Task: estimate the MACE-MPA-0 (machine-learned potential) result for CaGe2 in No. 191.
Answer: volume 24.0 Å3/atom

Task: estimate the PBE+D3(BJ) result for Ga2TeSe in No. 156.
Answer: calculated VBM–CBM gap 0.33 eV
Experimentally, GaTe0.5Se0.5 (alloy, monoclinic, C2/m) has a band gap of 1.8 eV (nanostructure, photoluminescence).

Q: What does HSE03 give for TiCl4 in No. 13?
A: The calculated VBM–CBM gap is 3.43 eV.

Task: estimate the PET-OMat-S (machine-learned potential) result for Al3PAsSb in No. 156 (lattice parameters set to Ga3PAsSb values).
Answer: Voigt–Reuss–Hill shear modulus 34.40 GPa, VRH-averaged elastic modulus E 86.72 GPa, C11 108.4 GPa, C12 34.76 GPa, C13 33.49 GPa and C33 123.5 GPa